Task: estimate the DFT (PBE) result for MoNb2CN2 (space group P3m1, #156).
Answer: energy of formation -0.82 eV/atom

Task: estimate the DFT (PBEsol) result for zinc-blende ZnS (space group F-43m).
Answer: energy relative to the P63mc structure -0.52 meV/atom

Task: estimate the MACE-MPA-0+D3(BJ) (machine-learned potential) result for TiZrS4 (space group P-3m1, #164) (+3.6% [0001]/[1-100] shear strain).
Answer: lowest optical phonon at the zone centre (negative if imaginary) 26.63 cm⁻¹

Q: What does vdW-DF-cx give for CuCaP (space group P6_3/mmc, #194) (biaxial ε∥ = +0.5%, (0001) plane)?
A: The density of states within about 0.2 eV of the Fermi level is 0.130 states/eV per atom.

Q: What does HSE06@PBE give for HgCdMgSe3 (space group P3m1, #156) (biaxial ε∥ = -1.6%, (11-20) plane)?
A: The calculated band gap is 1.02 eV.

Q: What does PET-OMat-S (machine-learned potential) give for AlBNP (space group P3m1, #156) (keeping the GaBNP lattice)?
A: The lowest optical phonon at the zone centre (negative if imaginary) is 175.5 cm⁻¹.

Task: estimate the PET-MAD-S 1.6 (machine-learned potential) result for zinc-blende SiGe (space group F-43m) (+1.6% biaxial strain in the (110) plane) (remark: without LO-TO splitting).
Answer: top optical phonon 405 cm-1
In the lab, Si0.5Ge0.5 (diamond-type random alloy, Fd-3m) shows a highest zone-centre phonon of 490 cm⁻¹ (film, 300 K, Raman scattering).

Q: What does DFT (PBEsol) give for MnKAs (space group P4/nmm, #129)?
A: The calculated band gap is 0.39 eV.